{"formula": "cubic Au2S", "sg": "Pn-3m, cubic", "xc": "PBEsol", "lattice constant a [Å]": 5.242, "observed": "a = 5.021 Å (diffraction)"}
{"formula": "tetragonal Mg2CdZnO4", "sg": "P4mm, tetragonal", "case": "Sb replacing Cd (SbCd), 1 out of 4", "xc": "PBE", "lattice constant a [Å]": 3.046, "lattice constant c [Å]": 9.905, "mean distance from the doped site to its 6 nearest neighbours [Å]": 2.325, "change in volume per atom [%]": 4.099}
{"formula": "rhombohedral HgCdSeTe", "sg": "R3m, rhombohedral", "xc": "PBE", "lattice constant a [Å]": 4.566, "lattice constant c [Å]": 22.28}
{"formula": "cubic PdTe2", "sg": "Pa-3, cubic", "xc": "PBEsol", "lattice constant a [Å]": 6.564}